* Zr4C3O (R-3m): hybrid DFT (HSE06) density of states N(E) averaged over approximately EF ± 0.2 eV 0.274 states/eV per atom
* calcium iridium arsenide (Ca2Ir3As4) (P4mm): BLYP density of states N(E) averaged over approximately EF ± 0.2 eV 0.386 states/eV per atom
* Co-Ag-Al compound CoAgAl2 (Fm-3m), at 7.5 gigapascals: DFT (LDA) density of states N(E) averaged over approximately EF ± 0.2 eV 0.547 states/eV per atom, Fermi-surface average of vF 5.431 10⁵ m/s
* Zr3PtNiCuAl3 (P-6): LDA (VWN) density of states N(E) averaged over approximately EF ± 0.2 eV 0.548 states/eV per atom
* Pd7Pb (Fm-3m), at 6 GPa: r²SCAN+SOC density of states N(E) averaged over approximately EF ± 0.2 eV 1.094 states/eV per atom
* La2LuNiAl3Ge2 (Amm2): DFT (r2SCAN) density of states N(E) averaged over approximately EF ± 0.2 eV 0.460 states/eV per atom
* L12 Fe3Ga (Pm-3m): revTPSS density of states N(E) averaged over approximately EF ± 0.2 eV 0.470 states/eV per atom, Fermi-surface average of vF 2.902 10⁵ m/s, spin polarization P close to the Fermi level -31.95 %, maximum local spin moment 2.352 Bohr magnetons [measured: Fe3Ga (Fm-3m): ordered moment 2.5 μB (for Fe)]
* AgIn8 (I4/mmm), at 6 GPa: DFT (r2SCAN) density of states N(E) averaged over approximately EF ± 0.2 eV 0.372 states/eV per atom